Q: What does r2SCAN meta-GGA give for BaSrTi₂O₆ [P4/mmm]?
A: The volume is 12 Å³/atom.

Task: estimate the r2SCAN meta-GGA result for an ultrathin sheet of LuNbSe₆ (remark: doubtful: it includes the strain energy of another functional's geometry).
Answer: energy of formation -0.9 eV/atom

Task: estimate the CHGNet 0.3.0 (machine-learned potential) result for Ba₂TiNbS₆ [P3̄m1] (-1.6% uniaxial deformation along [11̄00]) (remark: doubtful: this method may have relaxed the cell to another structure than the given one).
Answer: energy relative to the unstrained cell -2.549 meV/atom and uniaxial stress, positive in tension -0.650 GPa

Q: What does MACE-MPA-0 (machine-learned potential) give for HfZrTiN₃ [P3m1]?
A: The volume is 11 Å³/atom.

When AlN (P63mc) is measured, the band gap is 6.2 eV (wurtzite, 300 K, direct).
Task: estimate the r2SCAN meta-GGA result for 2H-AlN.
Answer: calculated smallest direct gap 4.937 eV

Q: What does HSE06@PBE give for LiSbOS [R3m]?
A: The calculated smallest direct gap is 2.759 eV.

Task: estimate the PBEsol+D3(BJ)-ATM result for ZrGeO4 [I-4m2].
Answer: shear modulus (Hill average) 54.61 GPa, Young's modulus (Hill average) 149.2 GPa, elastic constant C11 317.6 GPa, elastic constant C12 103.7 GPa and elastic constant C13 140.6 GPa

Task: estimate the DFT-LDA result for WPF [P6̄m2] (at p = 1 GPa).
Answer: volume 14 Å³/atom

Task: estimate the r2SCAN meta-GGA result for Pb₃Si₃C₄Ge₂ [P3m1] (with the lattice vectors of Sn₃Si₃C₄Ge₂).
Answer: density of states within about 0.4 eV of the Fermi level 0.165 states/eV per atom

Task: estimate the AM05 result for ZnSiCl6 [P3] (remark: doubtful: it includes the strain energy of another functional's geometry).
Answer: energy of formation -1.0 eV/atom

Q: What does PBE+D3(BJ) give for AlGaAsP [Pmm2] (+2.4% biaxial strain in the (010) plane, other dimensions held)?
A: The calculated smallest direct gap is 1.311 eV.

Q: What does DFT (PBE) give for PtCoCuAl [P4mm]?
A: The resistivity times mean free path, ρλ (mean over directions) is 10.98 10⁻¹⁶ Ω m², the resistivity times mean free path, ρλ (in the basal plane) is 8.955 10⁻¹⁶ Ω m² and the resistivity times mean free path, ρλ (along c) is 20.03 10⁻¹⁶ Ω m².

Q: What does PET-OMat-S (machine-learned potential) give for CaMgOS [R3m] (at p = 2.5 GPa)?
A: The volume is 16 Å³/atom.

Task: estimate the r2SCAN meta-GGA result for HfMoCN [P3m1].
Answer: density 10.76 g/cm³, mean distance to the nearest neighbour 2.194 Å and lattice constant a 3.117 Å

Q: What does HSE06@PBE give for CaAl₂HfO₆ [Imm2]?
A: The calculated band gap is 6.1 eV.

Q: What does DFT-LDA give for Mo2N [R-3m]?
A: The density of states within about 0.2 eV of the Fermi level is 0.565 states/eV per atom and the mean Fermi velocity is 4.142 10⁵ m/s.

Task: estimate the DFT (PBEsol) result for YPd₂B₂C [I4/mmm] (with the lattice vectors of YNi₂B₂C).
Answer: mean distance to the nearest neighbour 1.824 Å and mean distance from the Pd site to its 4 nearest neighbours 2.098 Å

Q: What does DFT (PBEsol) give for Sr₂HfTiO₆ [Amm2]?
A: The mean electron mass is 2.92 m_e.

Task: estimate the DFT (PBEsol) result for WMoO₆ [P4mm] (under biaxial strain of -2.4% in the (001) plane, other dimensions fixed) (remark: doubtful).
Answer: lowest optical phonon at the zone centre (negative if imaginary) -380.9 cm⁻¹

Q: What does revPBE give for ZrSiC₂ [P6₃mc] (-3% (0001) biaxial strain)?
A: The hole mass (harmonic mean over directions) is 0.559 m_e.

Q: What does DFT (PBE) give for KLaZrTiO₆ [P2/m]?
A: The shear modulus (Hill average) is 92.69 GPa and the Young's modulus (Hill average) is 233.3 GPa.

Task: estimate the r2SCAN meta-GGA result for InScN₂ [P3m1].
Answer: mean electron mass 0.22 m_e

Experimentally, InN (P63mc) has a bulk modulus of 139 GPa (wurtzite, X-ray).
Q: What does SevenNet-l3i5 (machine-learned potential) give for wurtzite InN [P63mc]?
A: The bulk modulus is 126 GPa.

Q: What does SCAN give for BeTe [F-43m]?
A: The volume is 22 Å³/atom.

Task: estimate the DFT (PBE) result for Ge2BC2 [I4/mmm] (remark: without LO-TO splitting).
Answer: top optical phonon 1533 cm-1

In the lab, BiTaO4 (P-1) shows a band gap of 2.77 eV (powder, UV-visible diffuse reflectance).
Q: What does r2SCAN meta-GGA give for BiTaO4 [Cmmm]?
A: The calculated smallest direct gap is 2.110 eV.

Task: estimate the DFT (PBEsol) result for an ultrathin sheet of SnS₂ (uniaxial strain of -0.8% parallel to the shortest primitive vector).
Answer: ionization energy 6.7 eV

Task: estimate the rev-vdW-DF2 result for PtBrCl [Cc] (+0.5% biaxial strain in the (010) plane).
Answer: energy relative to the unstrained cell 0.142 meV/atom and mean in-plane stress, positive in tension 0.283 GPa

Q: What does AM05 give for Pb2SSe [P4/mmm] (remark: doubtful: it includes the strain energy of another functional's geometry)?
A: The energy relative to the R3m structure is -193.1 meV/atom.

Task: estimate the DFT (PBE) result for LaPt₅ [P6/mmm] (-3% (0001) biaxial strain) (remark: doubtful).
Answer: density of states within about 0.2 eV of the Fermi level 0.613 states/eV per atom

Task: estimate the RPBE result for BiPb₂TaO₆ [Fm3̄m].
Answer: calculated smallest direct gap 1.181 eV

Task: estimate the DFT (PBE) result for B₄N₃P [Cm] (-0.75% (001) biaxial strain).
Answer: hole mass (harmonic mean over directions) 0.352 m_e, energy relative to the unstrained cell 1.707 meV/atom and mean in-plane stress, positive in tension -4.994 GPa